First-principles data

compound & space group & system & theory & remark & result & experiment \\
\hline
θ-TaN & - & - & vdW-DF3-opt2 & - & mean atomic volume 10.8 Å³/atom & volume = 10.78 Å³/atom (diffraction) \\
hexagonal UHg2 & No. 191 & - & HISS & doubtful; without LO-TO splitting & ω_max(Γ) 117 cm⁻¹ & - \\
monoclinic Mo2VSe6 & No. 12 & - & hybrid DFT (HSE06) & - & net magnetization 0.12 Bohr magnetons per atom & - \\
Fe8Hg & I4/mmm & - & DFT (r2SCAN) & - & net magnetization 2.43 Bohr magnetons per atom & - \\
monoclinic Sc2TaC2 & No. 15 & -2% equibiaxial strain in (001) & DFT (r2SCAN) & - & cell length a 5.474 Å; lattice constant b 9.578 Å; c-axis lattice parameter 5.633 Å; density 6.947 g/cm³; mean nearest-neighbour distance 2.166 Å; minimum first-shell distance around C 2.077 Å & - \\
tetragonal ordered NiGe0.25Si0.75 & No. 99 & - & GFN1-xTB (tight binding) & without LO-TO splitting & ω_max(Γ) 303 cm⁻¹ & - \\
hexagonal MnGa2Al6 & No. 189 & uniaxial strain ε = -2% along [0001] & MACE-MPA-0 (machine-learned potential) & - & mean atomic volume 15.3 Å³/atom & - \\
hexagonal Hf3In & No. 194 & - & DFT-PBEsol & without LO-TO splitting & ω_max(Γ) 162 cm⁻¹ & - \\
rhombohedral Mg2MoInO6 & No. 146 & +1% equibiaxial strain in (0001) & DFT-PBEsol & - & highest spin moment of any atom 0.469 μB; ΔE vs. the undeformed cell 1.817 meV atom⁻¹; average of the two in-plane principal stresses (tension taken as positive) 2.992 GPa & - \\
triclinic Mg2Ge2SbPAs2 & No. 1 & - & DFT (r2SCAN) & - & calculated band-gap energy 1.04 eV & - \\
tetragonal NbCo4Ti5 & No. 123 & - & hybrid DFT (HSE06) & doubtful & calculated band-gap energy 0.00 eV & - \\
monoclinic Al3BNP3 & No. 8 & -2% equibiaxial strain in (010) & rSCAN & - & calculated band-gap energy 0.71 eV & - \\